Computed values

Within GAM, As2 Cd1 Pb1 [Ama2] is found to have an atomic volume of 33.2 Å^3/atom. NbV2Si [Ama2] was studied in HSE06, where its atomic volume equals 13.9 Å^3/atom. As1 In4 N2 P1 [Amm2] was studied in r2SCAN, where its formation energy equals -0.08 eV/atom. C31H16Br2N9 [P-1] (at 3 GPa) was studied in rVV10 (remark: doubtful: the cell isn't fully relaxed), where its atomic volume equals 10.3 Å^3/atom. As measured, C31H16Br2N9 (P-1) at ambient pressure has a volume of 12.22 Å³/atom (293 K, diffraction). Mg1 Pb2 Sc2 [P4/mbm] was studied in r2SCAN, where its formation energy equals -0.39 eV/atom. LuZr8 [P6/mmm] was studied in r2SCAN, where its density of electronic states g(E) within roughly 0.2 eV on either side of the Fermi level equals 0.616 states/eV per atom. Within mTASK, FeCo3Ni3 [P63/m] is found to have a net magnetic moment μ of 1.49 Bohr magnetons per atom. C1 Cl1 N1 [Pmmn] (at 1.5 GPa) was studied in PET-OMat-S+D3(BJ) (machine-learned potential) (remark: without LO-TO splitting), where its ω_max(Γ) equals 2249 cm-1. Measurements on C1 Cl1 N1 (Pmmn) at ambient pressure find a highest zone-centre phonon of 2210 cm⁻¹ (polycrystal, 78 K, Raman). Ba1 Ca1 O4 Sn1 [Cmc21] was studied in GAM, where its calculated direct gap Eg,dir equals 2.599 eV. CuAu-type In0.5Ga0.5P (-2.4% biaxial strain in the (001) plane) was studied in GW (G₀W₀@PBEsol), where its calculated Eg equals 1.70 eV. Measurements on unstrained In0.5Ga0.5P (phase not stated) find a band gap of 1.8 eV. Within r2SCAN+D4, chalcopyrite silver aluminum selenide (+0.5% biaxial strain in the (001) plane) is found to have a calculated Eg of 1.77 eV. In experiments on unstrained AgAlSe2 (I-42d), the band gap is 2.55 eV. Cd3 V1 [Pm-3m] was studied in PBEsol (remark: not the ground state), where its MAE per atom (> 0 for easy axis) equals 0.000 meV atom⁻¹ and its E_MCA/V (easy axis positive) equals 0.000 MJ/m³. Within rVV10, Fe1 Pd2 Zn1 [I4/mmm] (spins parallel) is found to have an atomic volume of 14.5 Å^3/atom. Within HSE06, hanawaltite (Hg7O3Cl2) is found to have a calculated direct gap Eg,dir of 1.916 eV. As1 Ba1 Rb1 [P-62m] was studied in r2SCAN, where its atomic volume equals 37.4 Å^3/atom. Within N12-SX, SrMnIn3 [Pm-3m] is found to have a largest single-site spin moment (m_max) of 2.937 μB. Li1 Ni1 Sc1 Si1 [F-43m] was studied in r2SCAN, where its harmonic average of the effective mass of holes over crystal directions equals 0.394 mₑ, its G_VRH equals 82.00 GPa, its isotropic Young's modulus in the Voigt–Reuss–Hill (VRH) scheme equals 199.7 GPa, its elastic stiffness constant C11 equals 206.8 GPa and its elastic stiffness constant C12 equals 73.60 GPa. Au1 Ba1 Cd1 Ge2 [I-4m2] was studied in r2SCAN, where its atomic volume equals 23.7 Å^3/atom. orthorhombic barium indate was studied in PBEsol, where its formation energy equals -2.17 eV/atom. Ag2 Mg1 S4 Sn1 [I-42m] was studied in PET-OMAD-S (machine-learned potential), where its formation energy equals -0.54 eV/atom. Within r2SCAN+D3(BJ), C34H24S2 [C2/c] (remark: doubtful: two programs disagree under rVV10) is found to have a length of lattice vector c of 17.60 Å. As measured, C34H24S2 (C2/c) has a = 27.808, b = 5.522, c = 17.863 Å (93.1 K, X-ray diffraction, on the paper's own axes). Sr5CaO6 [C2/m] was studied in PBEsol (remark: doubtful), where its electron effective mass m* equals 0.51 mₑ. Within PBEsol+DMFT, MoPt2Se3Te3 [Cm] is found to have a largest lasting magnetic moment of any d shell in the paramagnetic regime of 1.928 μB and a maximum short-time (τ = 0) d-shell moment of 2.493 μB. Te4 W3 [P63/m] was studied in PBEsol, where its density of electronic states g(E) within roughly 0.4 eV on either side of the Fermi level equals 0.574 states/eV per atom. ordered AlP0.125As0.375Sb0.5 [C2] (+0.75% uniaxial strain along [010]) was studied in r2SCAN, where its longest Sb–X distance (X = first-shell neighbor) equals 2.676 Å and its average transverse strain equals -0.236 %. Within PBEsol, an ultrathin sheet of S2 Se2 Sn1 Zr1 (on the lattice of SnGeS2Se2) (remark: without LO-TO splitting) is found to have an ω_max(Γ) of 340 cm-1. Within r2SCAN, Ag1 F1 La1 Sb1 [P4/nmm] (on the lattice of LaAgAsF) is found to have a density of electronic states g(E) within roughly 0.2 eV on either side of the Fermi level of 0.028 states/eV per atom. Ir6 Ti1 W1 [P-6m2] was studied in PBEsol, where its elastic stiffness constant C33 equals 717.2 GPa, its elastic stiffness constant C44 equals 181.7 GPa, its ν (Hill average) equals 0.251, its polycrystalline longitudinal elastic wave velocity vl equals 5.621 km/s, its aggregate shear-wave velocity VS equals 3.241 km/s and its Debye temperature from elastic wave velocities equals 442.6 K. Bi1 S1 Tl1 [C2/m] was studied in r2SCAN+D3(BJ), where its atomic volume equals 27.8 Å^3/atom. N6 Ta5 V3 [C2/m] was studied in r2SCAN (remark: doubtful: two programs disagree under PBEsol), where its crystal density equals 12.43 g/cm³. Within r2SCANh, Ag2 Hf1 O6 Se1 [R3] is found to have an optical absorption threshold at 10 per micron of 3.131 eV, a R(589 nm) of 15.01 %, a refractive index at 589 nm of 2.259, an imaginary refractive index (589 nm) of 0.103, a refractive index at 193 nm of 2.121 and an imaginary refractive index (193 nm) of 0.537. As1 In1 P1 Pd5 Y1 [P4mm] was studied in PBEsol, where its formation energy equals -0.78 eV/atom.